## cesium mercury selenide (Cs2HgSe2) [Pbam, orthorhombic]
HSEsol results
average volume per atom: 40.0 A^3/atom
measured: volume = 39.83 Å³/atom (100 K, diffraction)

## 1T-SnSe2 [P-3m1]
AM05 results
remark: it relaxed far from the starting structure
average volume per atom: 48.0 A^3/atom
measured: volume = 25.74 Å³/atom (diffraction)

## Cu3N [Pm-3m]
HSE06+D3 results
average volume per atom: 13.3 A^3/atom
measured: volume = 13.87 Å³/atom (diffraction)

## CdCl2-type CoCl2 [R-3m]
MS2 results
average volume per atom: 22.5 A^3/atom
measured: volume = 21.09 Å³/atom (diffraction)

## uranium monoxide [Fm-3m, cubic]
r2SCAN+rVV10 results
average volume per atom: 14.3 A^3/atom
measured: volume = 14.89 Å³/atom (diffraction)

## C15 Laves phase CeIr2
LDA results
average volume per atom: 17.4 A^3/atom

## cerium nitride [Fm-3m, cubic]
RPBE results
average volume per atom: 16.5 A^3/atom
measured: volume = 15.73 Å³/atom (diffraction)

## lanthanum copper oxytelluride [P4/nmm, tetragonal]
vdW-DF2 results
average volume per atom: 22.7 A^3/atom

## rock salt thulium arsenide [Fm-3m, cubic]
vdW-DF-cx results
average volume per atom: 22.8 A^3/atom
measured: volume = 23.28 Å³/atom (diffraction)

## Mn-Ga compound MnGa4 [Im-3m, cubic]
r2SCAN+rVV10 results
average volume per atom: 17.1 A^3/atom

## cesium hydroxide [Cmc21, orthorhombic]
rev-vdW-DF2 results
average volume per atom: 18.2 A^3/atom

## ErAu [Pm-3m]
r2SCAN+D3 results
average volume per atom: 21.7 A^3/atom
measured: volume = 21.94 Å³/atom (diffraction)

## GeNa2S4Sr [R3c, rhombohedral]
revTPSS results
average volume per atom: 23.6 A^3/atom
measured: volume = 23.15 Å³/atom (296 K, diffraction)

## CsNO3 [P31]
LDA results
average volume per atom: 15.6 A^3/atom
measured: volume = 18.00 Å³/atom (diffraction)

## PtAs2 [Pa-3]
LAK results
average volume per atom: 18.8 A^3/atom
measured: volume = 17.70 Å³/atom (diffraction)

## CeK2O8P2 [I41/amd, tetragonal]
r²SCAN results
average volume per atom: 16.0 A^3/atom
measured: volume = 15.86 Å³/atom (diffraction)